Simulation summary

[r²SCAN] OsAl2 [P6_222]: formation energy from the elements = -0.61 eV/atom
[OFR2] Co3Ir [P6_3/mmc]: formation energy from the elements = 0.02 eV/atom
[r²SCAN] BaInO [Pmma]: formation energy from the elements = -1.77 eV/atom
[r²SCAN] ScIr3B [P4/mbm]: formation energy from the elements = -0.65 eV/atom
[PBEsol] Nb3CAs [Cmcm]: formation energy from the elements = -0.66 eV/atom
[r²SCAN] aluminum oxyfluoride [P-6m2]: formation energy from the elements = -3.44 eV/atom
[r²SCAN] In2MoO6 [P321]: formation energy from the elements = -1.93 eV/atom
[r²SCAN] CaRhAl4 [Pmma]: formation energy from the elements = -0.64 eV/atom
[r2SCAN+U] Mg2CrTa2O8 [P-1]: formation energy from the elements = -2.97 eV/atom
[r2SCAN+U] SrCu10O6 [Pnna]: formation energy from the elements = -0.85 eV/atom
[r²SCAN] beryllium arsenide [P-1]: formation energy from the elements = -0.15 eV/atom
[r²SCAN] columbite calcium metaniobate: formation energy from the elements = -3.14 eV/atom; vs observed: formation enthalpy -2664 kJ/mol (powder, 298.15 K)